Computed values

Compound  Space group  System  Theory  Result  measured
cubic niobium-three-tin  -  -  r2SCAN+rVV10  formation energy -0.25 eV/atom  NbSn0.3333 (alloy, Pm-3n): formation enthalpy = -21.59 kJ/mol, or -0.1678 eV/atom (298 K, Knudsen effusion mass spectrometry at high temperature)
Ca7Pd8GaTe8O48  P1  -  DFT-r2SCAN  volume 12.6 Å³/atom  -
CrTiTaO6  P42nm  (110) surface  the study of adsorption in HSE06 (starting from r2SCAN's structures)  adsorption energy of CO by HSE06 -0.72 eV  -
sillenite bismuth silicon oxide  -  -  DFT-r2SCAN  density 9.08 g/cm³; energy above competing phases -13 meV/atom; cohesive energy 4.16 eV/atom  density = 9.2 g/cm³ (sillenite)
copper magnesium tin selenide  Pmn2_1  -  DFT-r2SCAN  shear modulus 22 GPa; Young's modulus 58 GPa  -
TaMn3Pt12  P4/mmm  -  DFT-r2SCAN  volume 15.1 Å³/atom  -
Be15InSi16As32  I-4  -  DFT-r2SCAN  shear modulus 53 GPa; Young's modulus 132 GPa  -
(211)-oriented B2 FeCo surface  -  -  RPBE  work function 4.11 eV  -